Simulation summary

intermetallic RhCu4Al5 (110) surface (P4/m, no. 83), 18.6 Å thin film by DFT-r2SCAN => mean NN distance 2.524 Å, z_max − z_min of the slab's atomic positions 17.50 Å, smallest interatomic separation 2.449 Å
cesium potassium carbide CsKC2 (Pnma, no. 62), (010) slab, 11.7 Å thin film by PET-MAD-S 1.6+D3(BJ) (machine-learned potential) => specific surface energy 0.38 J/m²
InGa3Se4Te2 (Cm, no. 8), neutral Te vacancy (next to 1 Ga and 2 In), 30-atom cell, chemical potentials of the pure elements by DFT-r2SCAN => E_f 1.65 eV
beryllium zinc sulfide BeZnS2 (Pna2_1, no. 33), Sb substituting for Zn, site fraction 1/8 by HSEsol => calculated largest spacing between adjacent energy levels near the Fermi level 1.104 eV, calculated HOMO-LUMO gap 1.104 eV, net magnetic moment of the simulation cell (spin only) 1 Bohr magnetons, maximum site-projected spin moment 0.324 Bohr magnetons
intermetallic TaRh4 (I4/mmm, no. 139) by r²SCAN+rVV10 => electronic density of states near the Fermi level (within about 0.4 eV) 1.032 states/eV per atom
BaAg2BSe4 (100) surface (I-42m, no. 121), 13.6 Å thin film by DFT (LDA) (remark: doubtful: it includes the strain energy of another functional's geometry) => specific surface energy 0.56 J/m²
intermetallic WRu2Al (Fm-3m, no. 225) by vdW-DF-cx => calculated VBM–CBM gap 0.00 eV
Gd2Ti2O7 (gadolinium titanate) (Fd-3m, no. 227) by SCAN+rVV10 => maximum site-projected spin moment 6.825 Bohr magnetons [experiment: ordered moment = 6.7 μB (for Gd, give or take 0.1, the largest, on the ordered three quarters of sites, at 0.03 K, by neutron diffraction, on a powder)]
ScPdNiSi3 (C2/m), Pt substituting for Pd, 1 in 8 by DFT-r2SCAN => substitution energy E_sub -0.52 eV
paramelaconite (Cu4O3), Zn substituting for Cu (4-fold site), site fraction 1/16 by DFT-HSE06 => net magnetic moment of the simulation cell (spin only) 6.997 Bohr magnetons, maximum site-projected spin moment 0.693 Bohr magnetons
intermetallic MgYRh (10-10) surface (P-62m, no. 189), 18.8 Å thin film by optB88-vdW (remark: doubtful: it includes the strain energy of another functional's geometry) => specific surface energy 1.26 J/m²
intermetallic BaSr2Zn4 (100) surface (Immm, no. 71), 8.8 Å thin film by PET-OMat-S (machine-learned potential) => specific surface energy 0.41 J/m²
La2RhSi3 (P6/mmm), neutral Si-on-Rh antisite, 24-atom cell by r²SCAN-L => electronic density of states near the Fermi level (within about 0.4 eV) 0.445 states/eV per atom
Ba2SnPbRh2Ge4 (Amm2, no. 38) by DFT-HSE06 => heat of formation -0.59 eV atom⁻¹
In5Ga3Se7S (P1, no. 1), neutral Se self-interstitial, supercell size: 32 atoms by rVV10 => calculated HOMO-LUMO gap 0.168 eV
hafnium zirconium titanium arsenide HfZrTi2As2 (I4mm, no. 107), (100) slab, 3.7 Å thin film by r²SCAN+SOC (remark: doubtful: it includes the strain energy of another functional's geometry) => specific surface energy 2.00 J/m²
KHS (potassium hydrosulfide) (Cmcm, no. 63), (100) slab, 9.3 Å thin film by DFT-HSE06 => calculated VBM–CBM gap 4.19 eV
tin germanide SnGe11 (Cm, no. 8), Bi substituting for Sn, site fraction 1/4 by PET-OMat-S (machine-learned potential) => substitution energy E_sub 0.63 eV
intermetallic EuIn4, slab model of the (110) surface, t ≈ 9 Å, outermost In atoms replaced with Sn by HISS => calculated VBM–CBM gap 0.00 eV
Ni2Si (dinickel silicide) (P4/nmm, no. 129), (100) slab, 11.9 Å thin film by DFT-HSE06 => electronic density of states near the Fermi level (within about 0.2 eV) 0.209 states/eV per atom
nickel antimonide Ni3Sb (Pm-3n, no. 223), neutral Ni vacancy, supercell size: 32 atoms by PBEsol+DMFT => highest long-lived on-site d-electron moment in the paramagnetic (PM) phase 0.137 Bohr magnetons, largest equal-time local magnetic moment of any d shell 0.986 Bohr magnetons
RbK3C4O4 (Amm2, no. 38) by DFT-PBEsol => V/N 16.5 Å³/atom
yttrium zirconium oxide YZr4O9 (P1, no. 1) by vdW-DF-cx => electronic density of states near the Fermi level (within about 0.4 eV) 0.310 states/eV per atom
Cu4Zn2Si2TeSe7 (P1, no. 1), distant dopant pair by DFT-HSE06 => a-axis lattice constant 9.479 Å, b-axis lattice constant 9.508 Å, cell parameter along the c axis 10.22 Å, shortest Te···Te pair distance d_min 6.529 Å
Ag3NbSe2Te2 (Cmm2, no. 35), neutral antisite Nb on the Te sublattice, 32-atom cell, chemical potentials of the pure elements by PET-OMat-S (machine-learned potential) => E_f 4.90 eV
Mg3CuO4 (Pm-3m) by MACE-MPA-0 (machine-learned potential) => V/N 9.6 Å³/atom
intermetallic Ru5Ir (P-62m, no. 189) by r²SCAN+SOC => V/N 13.6 Å³/atom
intermetallic Ni4Au2Sn7 (C2/m, no. 12) by vdW-DF2 (remark: doubtful: it includes the strain energy of another functional's geometry) => heat of formation 0.18 eV atom⁻¹
platinum nickel palladium sulfide Pt2NiPdS8 (P-1, no. 2) by r²SCAN+rVV10 => heat of formation -0.44 eV atom⁻¹
BaB6 (barium hexaboride) (Pm-3m, no. 221), neutral Ba self-interstitial, supercell size: 56 atoms by DFT-r2SCAN => maximum host-atom displacement Δr_max 0.597 Å
zirconium cobalt phosphide Zr4CoP (P4/mcc, no. 124), Rh substituting for Co, site fraction 1/4 by PBEsol+DMFT => highest long-lived on-site d-electron moment in the paramagnetic (PM) phase 0.141 Bohr magnetons, largest equal-time local magnetic moment of any d shell 1.456 Bohr magnetons
CsAu3S2 (P-3m1), neutral Cs vacancy, 36-atom cell, from the pure elements by DFT-PBEsol (remark: doubtful) => E_f 3.25 eV